## delafossite CuScO2 (R-3m)
HSE06 results
cell volume per atom: 12.8 Å³/atom
expt.: volume 12.75 Å³/atom (diffraction)